Simulation summary

GGA-PBEsol predicts that CdZnSi2P4 (space group I-4) (temperature: 300, grain: 20) has a κL along the c axis at room temperature from the phonon BTE with PBEsol of 13.89 W/(m K).
GGA-PBEsol gives Zn2TeSe (space group R3m) (temperature: 300) a κL along the c axis at room temperature from the phonon BTE with PBEsol of 10.47 W/(m K).
GGA-PBEsol gives Ba5Al6O14 (space group Cmc2_1) (temperature: 300) a κL along the c axis at room temperature from the phonon BTE with PBEsol of 2.12 W/(m K).
GGA-PBEsol gives Ag2BeSiSe4 (space group I-4) (temperature: 300) a κL along the c axis at room temperature from the phonon BTE with PBEsol of 0.72 W/(m K).
GGA-PBEsol predicts that geikielite (MgTiO3) (space group R-3) (temperature: 300, grain: 20) has a κL along the c axis at room temperature from the phonon BTE with PBEsol of 10.21 W/(m K). As measured, it has a thermal conductivity of 7.53 W/(m K) (commercial dielectric ceramic grade).
GGA-PBEsol predicts that Ca4Bi2O9 (space group P-3c1) (temperature: 300, grain: 20) has a κL along the c axis at room temperature from the phonon BTE with PBEsol of 4.90 W/(m K).
GGA-PBEsol predicts that Ba3Sb2P (space group P-62m) (temperature: 300) has a κL along the c axis at room temperature from the phonon BTE with PBEsol of 1.63 W/(m K).
GGA-PBEsol predicts that Zr3Ni3Sb4 (space group I-43d) (temperature: 300) has a κL along the c axis at room temperature from the phonon BTE with PBEsol of 4.54 W/(m K). Experimentally, it has a thermal conductivity of 4.3 W/(m K) (polycrystal, 295 K, measured total thermal conductivity).
GGA-PBEsol gives Ba3TaAs3O (space group Pnma) (temperature: 300) a κL along the c axis at room temperature from the phonon BTE with PBEsol of 1.18 W/(m K).
GGA-PBEsol gives Mg2CdSe3 (space group Cc) (temperature: 300) a κL along the c axis at room temperature from the phonon BTE with PBEsol of 4.89 W/(m K).
GGA-PBEsol predicts that CaRh2O4 (space group Pnma) (temperature: 300, grain: 20) has a κL along the c axis at room temperature from the phonon BTE with PBEsol of 7.07 W/(m K).
GGA-PBEsol gives ZnBe2Te3 (space group Cc) (temperature: 300) a κL along the c axis at room temperature from the phonon BTE with PBEsol of 18.87 W/(m K).
GGA-PBEsol gives AgZn2InTe4 (space group I-42m) (temperature: 300) a κL along the c axis at room temperature from the phonon BTE with PBEsol of 4.20 W/(m K).
GGA-PBEsol gives CdInPS (space group R3m) (temperature: 300) a κL along the c axis at room temperature from the phonon BTE with PBEsol of 17.21 W/(m K).
GGA-PBEsol predicts that γ-Mg2GeO4 (temperature: 300, grain: 20) has a κL along the c axis at room temperature from the phonon BTE with PBEsol of 30.90 W/(m K).
GGA-PBEsol gives Cu2AlBS4 (space group I-4) (temperature: 300) a κL along the c axis at room temperature from the phonon BTE with PBEsol of 7.95 W/(m K).